Computed values

Compound, Space group, System, Theory, Remark, Result, measured
KAg2SbS4, I-42m, -, "r²SCAN, corrected for spin-orbit coupling", -, computed lowest direct bandgap 1.54 eV, -
CdCl2, R-3m, -, PBE0, without LO-TO splitting, highest Γ-point phonon frequency 216 cm⁻¹, -
Na2SiO3, Cmc21, -, HSE06+D3, -, cell volume per atom 12.3 A^3/atom, volume = 12.58 Å³/atom (diffraction)
tetragonal Heusler Rh2FeSn, -, -, r2SCAN, -, E_form -0.38 eV per atom, -
TiBr2, P-3m1, -, vdW-DF2, in its own antiferromagnetic order, net spin moment 0.00 μB per atom, -
Ba2YCu3O7, Pmmm, -, SCAN, -, lattice parameter a 3.820 angstrom; lattice parameter b 3.860 angstrom; unit-cell parameter c 11.616 angstrom, "a = 3.813, b = 3.88, c = 11.633 Å (diffraction, on the paper's own axes)"
Na2Ti2As2O, I4/mmm, -, BLYP, -, lattice parameter a 4.122 angstrom; unit-cell parameter c 15.556 angstrom, "a = 4.081, c = 15.331 Å (anti-K2NiF4 type, 310 K, powder neutron diffraction)"
CdMoTeO6, P-421m, geometry from r2SCAN plus rVV10 nonlocal correlation, QSGW, -, computed energy band gap 5.74 eV, band gap = 3.59 eV (tetragonal)
calciotantite (CaTa4O11), -, -, optB88-vdW, -, computed energy band gap 3.61 eV, band gap = 4.5 eV (optical transmission)
AgSbO3, Fd-3m, -, rVV10, -, lattice parameter a 10.462 angstrom, a = 10.23 Å (cubic)
NaCl-type SrO, -, -, PBE+D3, -, lattice parameter a 5.149 angstrom, a = 5.14 Å
Na7Co2O6, C2/c, -, HSE06+D3, -, net spin moment 0.07 μB per atom, -
Cr2AlC MAX phase, P63/mmc, -, LDA, -, E_form -0.24 eV per atom, -
Ba3Ta2Se9, P21/c, -, vdW-DF2, -, "lattice parameter a 7.695 angstrom; lattice parameter b 12.835 angstrom; unit-cell parameter c 18.331 angstrom; ∠(a, c) 97.00 °", "a = 7.358, b = 12.374, c = 17.593 Å (monoclinic Ba3TM2Se9 type, 273 K, single-crystal XRD, on the paper's own axes)"
α-ZnMoO4, -, -, B3LYP, -, static relative permittivity 8.7, "static permittivity = 8.67 (ceramic, microwave frequency)"
calomel (HgCl), -, -, RPBE, it relaxed far from the starting structure; without LO-TO splitting, highest Γ-point phonon frequency 296 cm⁻¹, "highest zone-centre phonon = 270 cm⁻¹ (A1g symmetric Hg-Cl stretch, Raman)"
ErCl3, C2/m, -, B3LYP, it relaxed far from the starting structure; 4f levels left out, computed lowest direct bandgap 7.03 eV, -
alpha-SnS, -, -, SCAN, -, computed energy band gap 1.07 eV, "band gap = 1.1 eV (orthorhombic, approximate)"
chalcocyanite (CuSO4), -, -, HSEsol, "of the electrons alone, at long wavelengths", refr. index 1.74; n_max − n_min 0.0210, "refractive index = 1.733 (at 589 nm, 298 K)"
TlGaTe2, I4/mcm, -, r²SCAN0, -, computed lowest direct bandgap 1.86 eV, -
YNiC2, Amm2, -, vdW-DF-cx, -, cell volume per atom 11.9 A^3/atom, -
thenardite-type Cd2SiO4, -, -, "vdW-DF2, Reuss's bound, as under hydrostatic pressure", -, B0 98 GPa, "bulk modulus = 119.5 GPa (thenardite structure, high-pressure structure refinement)"
cubic perovskite KNiF3, -, -, PBE+D3, -, cell volume per atom 13.1 A^3/atom, -
magnesite (MgCO3), R-3c, -, PBE0, -, E_form -2.12 eV per atom, formation enthalpy = -1095.8 kJ/mol (298 K)